Computed values

Within MACE-MPA-0 (machine-learned potential), β-silver bismuth selenide (+2.4% [11-20] uniaxial strain) (remark: without LO-TO splitting) is found to have a maximum zone-center phonon frequency (no LO-TO splitting) of 146 cm^-1.
Within PET-OMat-S (machine-learned potential), Sr2TiNbO6 (space group P4/mmm) (-1% biaxial strain in the (001) plane) is found to have a strain energy per atom of 2.970 meV atom⁻¹ and an average in-plane stress (σ_xx + σ_yy)/2 (tensile > 0) of -3.753 GPa.
beryllium sulfate (space group #82) (under 2 GPa pressure) was studied in PBE (remark: without LO-TO splitting), where its maximum zone-center phonon frequency (no LO-TO splitting) equals 1076 cm^-1.
Ga2NSb (space group P3m1) was studied in PBEsol, where its mean atomic volume equals 18.0 Å3/atom.
Within PBE, AlBiFe2O6 (space group #146) (+1.5% [0001] uniaxial strain) is found to have a total magnetic moment per atom of 0.00 Bohr magnetons per atom.
Within PET-OMat-S (machine-learned potential), tungsten trisulfide (space group #74) (ε_biax = -1% in the (010) plane) is found to have a mean atomic volume of 19.7 Å3/atom.
Ni4Bi3Sb (space group #187) (-1.5% [1-100] uniaxial strain) was studied in PET-MAD-S 1.6 (machine-learned potential), where its strain energy per atom equals 1.376 meV atom⁻¹ and its longitudinal stress in uniaxial tension (+) or compression (−) equals -1.627 GPa.
Ta5TiC6 (space group #65) was studied in RPBE (remark: doubtful), where its density of states within about 0.4 eV of the Fermi energy equals 0.311 states/eV per atom.
YFeS3 (space group #221) was studied in PBEsol, where its theoretical band-gap energy equals 0.00 eV.
Within r2SCAN, Na2Cu2SeTe (space group P4mm) is found to have a unit cell dimension a of 4.216 Å, a lattice parameter c of 6.964 Å, a mass density of 5.093 g/cc and a ⟨d_NN⟩ of 2.733 Å.
Within PBE, Sr2GaTaO6 (space group I4/m) (-2% uniaxial strain along [001]) is found to have a mean atomic volume of 12.6 Å3/atom. When unstrained Sr2GaTaO6 (I4/m) is measured, the volume is 12.27 Å³/atom (298 K, diffraction).
Within PBE, infinite-layer CaCoO2 (space group #123) (+2% axial strain along [100] at fixed cross-section) is found to have a density of states within about 0.2 eV of the Fermi energy of 0.766 states/eV per atom, a Fermi-surface average of v_F of 2.701 10⁵ m/s, a spin polarization around the Fermi energy of -76.41 %, a largest single-site spin moment (m_max) of 1.818 Bohr magnetons, a strain energy per atom of 3.160 meV atom⁻¹ and a longitudinal stress in uniaxial tension (+) or compression (−) of 4.281 GPa.
Within PBE, bcc tin (under 0.5 GPa pressure) is found to have a unit cell dimension a of 3.795 Å, a mass density of 7.213 g/cc and a ⟨d_NN⟩ of 3.287 Å. When Sn (body-centred tetragonal, I41/amd) at ambient pressure is measured, the density is 7.28 g/cm³.
Within r2SCAN, Nb2CAs (space group Pmc21) (at 4.5 GPa) is found to have a mass density of 7.220 g/cc, a ⟨d_NN⟩ of 2.177 Å and an average As-site bond length (4 nearest neighbors) of 2.592 Å. In experiments on Nb2CAs (P63/mmc) at ambient pressure, the density is 8.025 g/cm³ (theoretical density from lattice parameters).
TaNb3VN5 (space group #8) was studied in PBEsol, where its density of states within about 0.2 eV of the Fermi energy equals 0.128 states/eV per atom.
LaBiFe2O6 (space group #146) (ε_biax = +0.8% in the (0001) plane) was studied in PBEsol, where its density of states within about 0.2 eV of the Fermi energy equals 0.436 states/eV per atom, its spin polarization around the Fermi energy equals -99.82 % and its largest single-site spin moment (m_max) equals 3.268 Bohr magnetons.
K2BiNbO6 (space group Pmm2) was studied in PBEsol, where its wavenumber of the lowest-lying optical phonon at the Brillouin zone centre (negative if imaginary) equals -171.6 cm^-1.
InGaAl2O6 (space group #146) (ε_biax = -0.75% in the (0001) plane) was studied in PBEsol, where its mean atomic volume equals 9.7 Å3/atom.
Ga4AlP5 (space group #160) (under +2.25% shear between [11-20] and [1-100]) was studied in GFN1-xTB (tight binding), where its strain energy per atom equals 1.489 meV atom⁻¹ and its τ_shear equals 0.954 GPa.
Within PBEsol, Zr (space group Fm-3m) is found to have a bulk modulus B_0 of 97 GPa. When Zr (P63/mmc) is measured, the bulk modulus is 89 GPa.
CdZn3SO3 (space group #6) (ε_biax = +0.75% in the (001) plane) was studied in PET-OMat-S (machine-learned potential), where its mean atomic volume equals 15.7 Å3/atom.
CoPtCu (space group #156) was studied in WC, where its total magnetic moment per atom equals 0.63 Bohr magnetons per atom.
Within HSE06@PBE, K2PdH4 (space group #139) is found to have a theoretical band-gap energy of 3.97 eV.
Sn2SSe3 (space group #187) (at the lattice parameters of W2SSe3) was studied in LDA (remark: doubtful), where its density of states within about 0.4 eV of the Fermi energy equals 0.594 states/eV per atom.
HfWN2 (space group P-6m2) was studied in revPBE+SOC, where its density of states within about 0.2 eV of the Fermi energy equals 0.184 states/eV per atom and its Fermi-surface average of v_F equals 2.542 10⁵ m/s.
Within PBEsol, wurtzite lithium fluoride (ε_biax = +1% in the (0001) plane) is found to have a strain perpendicular to the (0001) plane of -1.458 %.
Within r2SCAN, Zr2SeTe3 (space group #156) (at the lattice parameters of Mo2SeTe3) is found to have a density of states within about 0.4 eV of the Fermi energy of 0.786 states/eV per atom.
O3-sodium cobalt oxide was studied in LDA, where its mean atomic volume equals 9.0 Å3/atom.
Within PBEsol, TiV2NbO8 (space group C2/m) is found to have a total magnetic moment per atom of 0.25 Bohr magnetons per atom.
Within LDA, Co4GeSi3 (space group #146) (-1% [11-20] uniaxial strain) is found to have a mean atomic volume of 10.6 Å3/atom.
Zn8S2Se3Te3 (space group #6) was studied in PBE, where its E_form equals -0.59 eV atom⁻¹.
Within GW (G₀W₀@PBE), HfZrO4 (space group Cmmm) (+1.6% uniaxial strain along [001], other dimensions held) is found to have a theoretical direct gap E_g,dir of 5.196 eV.